First-principles data

Task: estimate the HSE06@PBE result for I6 Pb2 Sn1 (space group P-3m1) (+3% (0001) biaxial strain).
Answer: calculated minimum direct energy gap 2.521 eV

Task: estimate the PBEsol result for aluminum arsenate (space group I-4) (in the AlPO4 lattice).
Answer: VRH shear modulus G 16.17 GPa, Young's modulus (Voigt–Reuss–Hill average) 39.80 GPa, elastic stiffness coefficient c11 56.97 GPa, elastic stiffness coefficient c12 -7.09 GPa and elastic stiffness coefficient c13 20.47 GPa

Task: estimate the PBEsol result for Ti1 W1 (space group Cmmm) (-1.5% strain applied along the [010] axis).
Answer: lowest ω_opt(Γ) (< 0 if imaginary) 153.0 cm⁻¹

Q: What does revPBE give for ferroelectric orthorhombic zirconia?
A: The calculated minimum direct energy gap is 4.070 eV.
Measurements on ZrO2 (monoclinic, P21/c) find a smallest direct gap of 5.3 eV (electron energy loss spectroscopy).

Q: What does LDA give for Co2 Ni1 Si6 (space group P-3m1) (external pressure of 12 GPa)?
A: The calculated bandgap is 0.0 eV.

Task: estimate the PBEsol result for Hf1 N3 Zr2 (space group Immm).
Answer: bulk modulus B 274 GPa

Q: What does PET-OMat-S (machine-learned potential) give for Fe1 Mn1 Ni3 Pd3 (space group Amm2) (-1.5% (001) biaxial strain)?
A: The strain energy E_s is 3.871 meV atom⁻¹ and the average in-plane stress (tensile positive) is -3.275 GPa.

Task: estimate the PET-MAD-S 1.6 (machine-learned potential) result for Hg1 S2 Zn1 (space group P3m1) (-1.6% strain applied along the [0001] axis) (remark: without LO-TO splitting).
Answer: highest Γ-point phonon frequency 329 cm⁻¹

Q: What does LDA give for Sc2GaAlO6 (space group R3) (-3% biaxial strain in the (0001) plane)?
A: The electron effective mass m* is 2.22 m_e.

Task: estimate the rigid-ion Morse (force field) result for Ge1 O8 Si3 (space group Immm) (-4.5% strain applied along the [010] axis).
Answer: strain energy E_s 22.28 meV atom⁻¹ and uniaxial stress (tension positive) -19.31 GPa

Q: What does r2SCAN give for wurtzite zinc selenide (space group P6_3mc)?
A: The m_h* (harmonic average over directions) is 0.342 m_e.
As measured, ZnSe (zincblende, F-43m) has a hole mass of 0.6 m_e (300 K).

Task: estimate the PBEsol result for LaLuAl2O6 (space group R32) (+2% uniaxial strain along [0001]).
Answer: volume per atom 11 Å3/atom

Task: estimate the PBEsol result for As1 Mg1 O6 V1 (space group Cm) (external pressure of 3 GPa).
Answer: volume per atom 11 Å3/atom

Task: estimate the CHGNet 0.3.0+D3(BJ) (machine-learned potential) result for Hf2 O8 Ti1 V1 (space group Cm) (-2.25% strain applied along the [001] axis).
Answer: volume per atom 13 Å3/atom

Task: estimate the HSE06@PBE result for WMoSe4 (space group P-3m1) (+3% biaxial strain in the (0001) plane, other dimensions held).
Answer: calculated minimum direct energy gap 1.610 eV
Measurements on unstrained WMoSe4 (alloy, P63/mmc) find a smallest direct gap of 1.6 eV (80 K, reflectance).

Q: What does PBEsol give for Mo1 N1 Ti1 (space group Imma) (-1% strain applied along the [010] axis)?
A: The a is 4.145 Å, the cell parameter along the b axis is 4.211 Å, the c lattice constant is 8.088 Å, the mass density is 7.426 g/cm³, the mean NN distance is 2.023 Å and the minimum first-shell coordination distance d_min of N is 1.990 Å.

Task: estimate the EAM (force field) result for NiCuAl (space group Cm) (-2.4% uniaxial strain along [001]) (remark: doubtful: it relaxed to a cell whose proportions differ from the given one's by over 8%).
Answer: strain energy E_s 1.294 meV atom⁻¹ and uniaxial stress (tension positive) -1.417 GPa

Q: What does SevenNet-l3i5 (machine-learned potential) give for Hg1 Mg1 Se2 (space group P3m1) (external pressure of 1 GPa)?
A: The volume per atom is 28 Å3/atom.

Task: estimate the rVV10 result for iridium ditelluride (space group P-3m1).
Answer: DOS at E_F 0.680 states/eV per atom and average electron speed at the Fermi level 5.153 10⁵ m/s

Q: What does mBJ give for strontium aluminum niobate (space group P4/mmm) (+1.5% strain applied along the [100] axis)?
A: The calculated bandgap is 1.3 eV.

Task: estimate the PBE result for Pt1 Sn4 (space group Ccce).
Answer: a 6.538 Å, cell parameter along the b axis 11.59 Å, c lattice constant 6.532 Å, mass density 8.994 g/cm³ and mean NN distance 2.832 Å
In the lab, it shows a = 6.418, b = 11.366, c = 6.384 Å (orthorhombic Pt1 Sn4, Ccce setting, diffraction refinement, on the paper's own axes).

Q: What does GW (G0W0@PBE) give for strontium peroxide (space group I4/mmm)?
A: The calculated bandgap is 5.1 eV.

Task: estimate the PET-OMat-S (machine-learned potential) result for Sr2HfTiO6 (space group P4/mmm) (+1% uniaxial strain along [100]).
Answer: strain energy E_s 1.030 meV atom⁻¹ and uniaxial stress (tension positive) 2.460 GPa

Task: estimate the MACE-MPA-0 (machine-learned potential) result for Th2CeO6 (space group Immm) (-1.6% uniaxial strain along [001]).
Answer: strain energy E_s 2.244 meV atom⁻¹ and uniaxial stress (tension positive) -3.143 GPa